Calculated properties

Task: estimate the PBEsol result for BiTeS (#12) ((001) biaxial strain, ε = -1%).
Answer: a 14.68 Å, lattice constant b 4.223 Å, lattice parameter c 5.637 Å, theoretical density 7.011 g cm⁻³, average nearest-neighbor distance 2.771 Å and shortest S–neighbor distance in the first coordination shell 2.714 Å

Task: estimate the HSE06+D3 result for C4H5N3O2 (P1) (at 8 GPa).
Answer: a 3.397 Å, lattice constant b 5.270 Å, lattice parameter c 5.985 Å, theoretical density 2.035 g cm⁻³, average nearest-neighbor distance 1.164 Å and shortest C–neighbor distance in the first coordination shell 1.073 Å
Experiment gives C4H5N3O2 (P1) a = 3.898, b = 5.723, c = 6.267 Å (single crystal, 104.8 K, single-crystal X-ray diffraction, on the paper's own axes).

Task: estimate the PBEsol result for HgK$_2$Cl$_4$ (#12) (remark: doubtful).
Answer: a 13.98 Å

Q: What does HSE06 give for Rb2K2AuBr2Cl (P2/m) (+2.4% biaxial strain in the (001) plane)?
A: The a is 8.534 Å, the lattice constant b is 4.897 Å, the lattice parameter c is 8.209 Å, the theoretical density is 3.315 g cm⁻³, the average nearest-neighbor distance is 3.395 Å and the shortest K–neighbor distance in the first coordination shell is 3.378 Å.

Task: estimate the r2SCAN result for RbRuS2 (C2/c) (at 6 GPa).
Answer: a 6.707 Å, lattice constant b 10.69 Å, lattice parameter c 5.410 Å, theoretical density 4.703 g cm⁻³, average nearest-neighbor distance 2.467 Å and shortest Rb–neighbor distance in the first coordination shell 3.181 Å

Q: What does PBEsol give for AlFeOsTi (#216)?
A: The a is 5.939 Å, the theoretical density is 10.18 g cm⁻³, the average nearest-neighbor distance is 2.572 Å, the shortest Os–neighbor distance in the first coordination shell is 2.572 Å and the longest Os–X distance (X = first-shell neighbor) is 2.572 Å.

Q: What does PBEsol give for MnRaTeO$_6$ (#149) (pressurized to 6 GPa)?
A: The a is 5.068 Å, the lattice parameter c is 5.751 Å, the theoretical density is 6.549 g cm⁻³, the average nearest-neighbor distance is 1.977 Å, the shortest Ra–neighbor distance in the first coordination shell is 2.658 Å and the longest Ra–X distance (X = first-shell neighbor) is 2.658 Å.

Task: estimate the r2SCAN result for eta-Sn$_4$Au (#68) (+3% axial strain in the [010] direction).
Answer: a 6.436 Å, lattice constant b 12.40 Å, lattice parameter c 6.478 Å, theoretical density 8.633 g cm⁻³, average nearest-neighbor distance 2.893 Å and shortest Sn–neighbor distance in the first coordination shell 2.893 Å
When Sn4Au (Ccce) is measured, a = 6.516 Å (298 K, Bond X-ray diffractometry, on the paper's own axes). When unstrained Sn4Au (Aea2) is measured, the density is 8.931 g/cm³ (297.8 K, specific gravity of alloy at this composition).